## PtMn2W (P4/mmm), uniaxial strain ∥ [110]: -0.8%
DFT-LDA results
net moment: 0.34 μB/atom

## TeSe3O12 (P2)
r²SCAN results
lattice constant a: 4.605 Å
lattice constant b: 7.968 Å
lattice constant c: 4.812 Å
density: 5.235 g/cm³
mean distance to the nearest neighbour: 1.804 Å
β of the conventional cell: 91.31 °

## manganese monogermanide (MnGe) (P213)
r²SCAN results
density of states within about 0.2 eV of the Fermi level: 0.491 states/eV per atom
spin polarisation near the Fermi level: -15.40 %
largest spin moment on one atom: 2.853 μB
experiment: ordered moment = 1.83 μB (B20 cubic, for Mn, 10 K, neutron powder diffraction)

## SrBaNF (R3m)
PET-MAD-S 1.6 (machine-learned potential) results
energy of formation: -2.05 eV/atom

## SO2 (P1), at 2 GPa
r2SCAN+D3(BJ) results
volume: 15.3 Å³/atom
experiment: SO2 (Aea2) at ambient pressure: volume = 18.45 Å³/atom (143 K, diffraction)

## GaLiSi2O6 (C222)
SCAN+rVV10 results
hole mass (harmonic mean over directions): 2.506 m_e

## MoTa3 (Immm), at 8 GPa
DFT-LDA results
lowest optical phonon at the zone centre (negative if imaginary): 138.1 cm⁻¹

## HfO2 (C2/m)
SevenNet-l3i5 (machine-learned potential) results
energy of formation: -3.48 eV/atom
experiment: HfO2 (phase not stated): formation enthalpy = -271 kcal/mol (298 K)

## AuCsS3 (C2/c)
HSE results
energy of formation: -0.55 eV/atom

## ordered Cd0.2Hg0.8Se0.8Te0.2 (I-4m2)
MACE-MPA-0 (machine-learned potential) results
bulk modulus: 38 GPa

## CdBeSeTe (Pmm2)
r²SCAN results
longest distance from Te to its first shell of neighbours: 2.467 Å

## HfBa2Se4 (I4/mmm)
r²SCAN results
lowest optical phonon at the zone centre (negative if imaginary): 33.65 cm⁻¹

## Bi2Sb4O8Se (P-1)
HSE results
calculated band gap: 2.70 eV

## NiCu4 (I4/m)
PET-OMat-S (machine-learned potential) results
lowest optical phonon at the zone centre (negative if imaginary): 162.3 cm⁻¹

## ordered ZnS0.875Se0.125 (P3m1)
r2SCAN+rVV10 results
calculated band gap: 2.19 eV

## Mg2SnHg3Se3Te3 (Cm), on the lattice of Mg2ZnHg3Se3Te3
HSE results
remark: without LO-TO splitting
top optical phonon: 306 cm-1